First-principles data

intermetallic SrPd2AuAl2 (No. 65) was studied in DFT-r2SCAN, where its V/N equals 19 Å³ per atom.
LuMn2 (Cmcm) was studied in DFT-r2SCAN, where its V/N equals 19 Å³ per atom.
In the lab, BaCu2O2 (I41/amd) shows a volume of 16.48 Å³/atom (diffraction). BaCu2O2 (barium copper oxide) (No. 141) was studied in DFT-PBE, where its V/N equals 17 Å³ per atom.
Within r²SCAN+rVV10, HgFe2Se4 (mercury iron selenide) (No. 121) is found to have a V/N of 24 Å³ per atom.
When BaLa2MnS5 (I4/mcm) is measured, the volume is 24.40 Å³/atom (diffraction). Within DFT-PBE, BaLa2MnS5 (I4/mcm) is found to have a V/N of 24 Å³ per atom.
Within r²SCAN+rVV10, LaCuGeSe4 (No. 82) is found to have a V/N of 25 Å³ per atom.
LaZnH (lanthanum zinc hydride) (No. 123) was studied in DFT-r2SCAN, where its V/N equals 18 Å³ per atom.
ScNiP (scandium nickel phosphide) (No. 62) was studied in DFT-PBE, where its V/N equals 14 Å³ per atom.
CrV(BO3)2 (No. 148) was studied in DFT-HSE06, where its V/N equals 9 Å³ per atom.
As measured, NiCl2 (R-3m) has a volume of 20.31 Å³/atom (diffraction). Within DFT-PBE, nickel dichloride (NiCl2) (No. 166) is found to have a V/N of 24 Å³ per atom.
Within r²SCAN+U, CrVO3 (chromium vanadium oxide) (No. 155) is found to have a V/N of 10 Å³ per atom.
Within DFT-PBE, intermetallic YAu6In (No. 123) is found to have a V/N of 20 Å³ per atom.
Cs2LiAlSb2 (cesium lithium aluminum antimonide) (No. 72) was studied in r²SCAN+rVV10, where its V/N equals 34 Å³ per atom.
Experiment gives MnZn (Pm-3m) a volume of 14.47 Å³/atom (diffraction). Within DFT-r2SCAN, MnZn (Fd-3m) is found to have a V/N of 14 Å³ per atom.
Within r²SCAN+rVV10, Mg3W2Cl12 (magnesium tungsten chloride) (No. 162) is found to have a V/N of 22 Å³ per atom.
Within DFT-r2SCAN, MgB2C2 (No. 44) is found to have a V/N of 9 Å³ per atom.